formula	symmetry	case	theory	remark	result	measured
W6PtAl	Pm-3	-	PET-OMAD-S (machine-learned potential)	-	mean atomic volume 15.3 Å³/atom	-
Mg<sub>2</sub>AsI	No. 160	uniaxial strain ε = +3% along [11-20]	DFT (PBEsol)	-	average transverse strain -1.122 %	-
HfZrTi<sub>2</sub>O<sub>8</sub>	No. 12	-	DFT (PBE)	-	ΔH<sub>f</sub> -3.23 eV per atom	-
La<sub>2</sub>FeAlO<sub>6</sub>	No. 225	-	vdW-DF2	-	largest local spin magnetic moment μ<sub>spin</sub> 3.911 Bohr magnetons	-
HfTaSi<sub>2</sub>	No. 65	-	PET-OMAD-S (machine-learned potential)	without LO-TO splitting	highest optical phonon frequency at Γ 367 cm^-1	-
BaZn<sub>2</sub>	No. 74	(001) biaxial strain, ε = -1%	DFT (PBE)	-	lattice parameter along the a axis 4.512 Å; b 7.689 Å; lattice parameter c 9.890 Å; D<sub>calc</sub> 5.190 g cm⁻³; average nearest-neighbor distance 2.881 Å; minimum first-shell distance around Ba 3.547 Å	-
In2GaAsSb2	P3m1	-	DFT (PBEsol)	without LO-TO splitting	highest optical phonon frequency at Γ 211 cm^-1	-
Ti<sub>3</sub>V<sub>2</sub>N<sub>5</sub>	No. 71	uniaxial strain ε = -1% along [100]	DFT (PBEsol)	-	mean atomic volume 8.9 Å³/atom	-
EuCo<sub>2</sub>NiSn<sub>2</sub>	No. 189	-	PBE+U	-	ΔH<sub>f</sub> -0.17 eV per atom	-
2H-aluminum phosphide	-	+3% uniaxial deformation along [11-20], cell otherwise fixed	DFT (PBE)	-	calculated VBM–CBM gap 1.67 eV	unstrained AlP (F-43m): band gap 2.52 eV
fcc niobium	-	-	GFN1-xTB (tight binding)	doubtful: the cell is unstable against strain in DFT	elastic tensor component C<sub>11</sub> 35.41 GPa; elastic tensor component C<sub>12</sub> 109.0 GPa; elastic tensor component C<sub>44</sub> -25.46 GPa	-
CoCu	Cmmm	-	PET-OMat-S (machine-learned potential)	-	lowest zone-center optical phonon frequency (negative if imaginary) -70.89 cm^-1	-
fluorite calcium fluoride	-	-	DFT (PBE)	-	calculated direct gap E<sub>g</sub>,dir 7.426 eV	smallest direct gap 12.1 eV (far-UV reflectance)
Hf<sub>3</sub>ZrS<sub>6</sub>Se<sub>2</sub>	No. 6	-	PBE+D3(BJ)	without LO-TO splitting	highest optical phonon frequency at Γ 329 cm^-1	-
InGa<sub>7</sub>Se<sub>4</sub>S<sub>4</sub>	No. 8	uniaxial strain ε = +1% along [010]	PBE+D3(BJ)	-	maximum first-shell bond length around selenium 2.611 Å; average transverse strain -0.218 %	-
WMo<sub>3</sub>S<sub>4</sub>Te<sub>4</sub>	No. 6	-	r2SCAN+D3(BJ)	-	minimum first-shell distance around W 2.383 Å; maximum first-shell bond length around tungsten 2.822 Å	-
Ga<sub>2</sub>TeSe	-	2D sheet, -0.5% in-plane biaxial strain	HSE06 hybrid DFT	-	calculated direct gap E<sub>g</sub>,dir 1.991 eV	-
SnMgO2	Imma	+3% biaxial strain in the (001) plane	HSE06 hybrid DFT	-	calculated direct gap E<sub>g</sub>,dir 2.592 eV	-
CoAl	Pm-3m	on the lattice of RhAl	r2SCAN meta-GGA	doubtful	net magnetic moment μ 0.17 μB per atom	-
PdSn<sub>4</sub>	No. 68	(100) biaxial strain, ε = -2.25%	PET-OMat-S (machine-learned potential)	-	energy difference ΔE with respect to the unstrained lattice 7.505 meV/atom; direction-averaged in-plane stress σ<sub>ip</sub> (positive for tension) -2.147 GPa	-
GaAlAsSb	No. 160	-	HSE06@PBE	-	calculated direct gap E<sub>g</sub>,dir 0.818 eV	-
ReW3Se6Te2	-	sheet	r2SCAN meta-GGA	doubtful	work function 3.95 eV	-
tetragonal cesium superoxide	-	(001) biaxial strain, ε = -1%	SevenNet-l3i5 (machine-learned potential)	-	lowest zone-center optical phonon frequency (negative if imaginary) 105.9 cm^-1	-
WMoC<sub>2</sub>	No. 194	-	DFT (PBEsol)	-	mean atomic volume 10.3 Å³/atom	-
Fe2Co5Ni	P4/mmm	-	MS2	-	density of states N(E) averaged over approximately E<sub>F</sub> ± 0.2 eV 0.767 states/eV per atom; DOS spin polarization near E<sub>F</sub> -57.10 %; largest local spin magnetic moment μ<sub>spin</sub> 2.655 Bohr magnetons	-
InP (indium phosphide)	-	(001) biaxial strain, ε = -1.5%	DFT (PBE)	without LO-TO splitting	highest optical phonon frequency at Γ 292 cm^-1	InP (F-43m): highest zone-centre phonon 304 cm⁻¹ (at room temperature, by Raman scattering, on a single crystal)
wurtzite SiGe	No. 186	-	DFT (PBEsol)	-	Hill shear modulus 57.04 GPa; E<sub>Hill</sub> 138.7 GPa; elastic tensor component C<sub>11</sub> 167.3 GPa; elastic tensor component C<sub>12</sub> 45.18 GPa; elastic tensor component C<sub>13</sub> 28.74 GPa	-
In<sub>3</sub>Ag<sub>5</sub>O<sub>4</sub>	No. 12	5 GPa	DFT (PBE)	-	density of states N(E) averaged over approximately E<sub>F</sub> ± 0.4 eV 0.258 states/eV per atom	-
TaSTe	No. 187	-	r2SCAN meta-GGA	-	density of states N(E) averaged over approximately E<sub>F</sub> ± 0.2 eV 1.096 states/eV per atom	-
TiCo	P-6m2	-	SCAN	-	density of states N(E) averaged over approximately E<sub>F</sub> ± 0.2 eV 1.284 states/eV per atom; mean Fermi velocity ⟨v<sub>F</sub>⟩ 2.334 10⁵ m/s	-
hexagonal yttrium orthoaluminate	-	-	DFT (PBEsol)	-	E − E(Pm-3m) -14.54 meV/atom	-
wurtzite cadmium sulfide	-	+6.75% [0001]/[1-100] shear strain	r2SCAN meta-GGA	-	harmonic average of the effective mass of holes over crystal directions 0.412 m0; energy difference ΔE with respect to the unstrained lattice 5.322 meV/atom; shear stress component 0.985 GPa	unstrained CdS (P63mc): hole mass 0.8 m_e (density-of-states)